Simulation summary

With PET-OMAD-S (machine-learned potential), we obtain for LiPd in P-6m2 (+1.5% biaxial strain in the (10-10) plane) (remark: without LO-TO splitting) a maximum zone-center phonon frequency (no LO-TO splitting) of 392 1/cm. With DFT (PBE), we obtain for Pb2Si3C5 in P3m1, No. 156 an average volume per atom of 13.6 A^3/atom. Calculations on FePtNi2 in Pmma (-1.5% biaxial strain in the (100) plane) with LAK yield a net magnetization of 1.32 μB/atom. Calculations on ordered K1.5Na0.5TeO3 in P-3, No. 147 ((0001)-plane biaxial strain: -1.2%) with PBE+D3(BJ) yield a direction-averaged hole mass m_h (harmonic mean) of 1.949 mₑ. Calculations on AgInTe2 in P4/mmm with PET-MAD-S 1.6 (machine-learned potential) yield an average volume per atom of 27.3 A^3/atom. As measured, AgInTe2 (I-42d) has a volume of 33.02 Å³/atom (diffraction). Calculations on Cd2SeTe in P3m1 (+1.6% biaxial strain in the (0001) plane, other dimensions held) with DFT (PBEsol) yield a frequency of the lowest Γ-point optical mode (negative values denote imaginary frequencies) of 31.47 1/cm. Calculations on BiAlO3 in R3, No. 146 with DFT (PBEsol) yield a mass per unit volume of 7.760 g/cm3, an average nearest-neighbor distance of 2.018 Å, a length of lattice vector a of 5.518 Å, a lattice parameter c of 13.83 Å and an average Bi-site bond length (6 nearest neighbors) of 2.367 Å. When BiAlO3 (perovskite, R3c) is measured, the density is 8.201 g/cm³ (from unit-cell volume). With r2SCAN+D3(BJ), we obtain for cubic ruthenium tetroxide ((111)-plane biaxial strain: -2.4%) a total energy per atom referenced to zero strain of 2.820 meV atom⁻¹ and a mean in-plane stress (negative in compression) of -1.079 GPa.